Computed values

According to SCC-DFTB (tight binding), Ag has a B0 of 106 GPa. Measurements on Ag (Fm-3m) find a bulk modulus of 100.7 GPa (300 K).
According to MACE-MPA-0 (machine-learned potential), Cr5N12Ta5 in P321, #150 has a B0 of 173 GPa.
According to SevenNet-l3i5 (machine-learned potential), Au2K3O2Rb3 in P-4m2, #115 has a B0 of 18 GPa.
At the rigid-ion Morse (force field) level, Ruddlesden–Popper Ba3O7Zr2 shows a B0 of 131 GPa.
According to MACE-MPA-0 (machine-learned potential), AlInP2Ti4 in P-6m2, #187 has a B0 of 114 GPa.
According to PBEsol, HfWSi in P3m1 has a B0 of 167 GPa.
According to MACE-MPA-0 (machine-learned potential), Ge2Mg3O8Zn in R-3m, #166 has a B0 of 158 GPa.
According to PET-OMat-S (machine-learned potential), GaInPSb in R3m, #160 has a B0 of 50 GPa.
At the PBEsol level, Al2PBi in R3m (on the lattice of Al2PSb) shows a B0 of 69 GPa.
At the Stillinger-Weber (force field) level, CdSSeZn in P3m1, #156 shows a B0 of 65 GPa.
According to r2SCAN, wurtzite BP in P6_3mc, #186 has a B0 of 171 GPa. In the lab, BP (zinc blende, F-43m) shows a bulk modulus of 173 GPa (elastic measurements).
At the LDA level, 6H-CdI2 in P3m1, #156 shows a B0 of 22 GPa. Measurements on CdI2 (CdI2 type, P-3m1) find a bulk modulus of 18.04 GPa (298 K, isothermal, Hill average from single-crystal constants, Brillouin scattering).
At the MACE-MPA-0+D3(BJ) (machine-learned potential) level, InN2Y in P-4m2, #115 shows a B0 of 103 GPa.
According to r²SCAN+D3(BJ)-ATM, NaCl-type MgTe (P3221 before optimization) has a B0 of 52 GPa.
At the SevenNet-l3i5 (machine-learned potential) level, Mn in Fm-3m shows a B0 of 274 GPa. When Mn (I-43m) is measured, the bulk modulus is 131 GPa (powder, X-ray diffraction in a diamond anvil cell to 42 GPa).
At the PBEsol level, O6Pb2SnTi in P4mm, #99 shows a B0 of 122 GPa.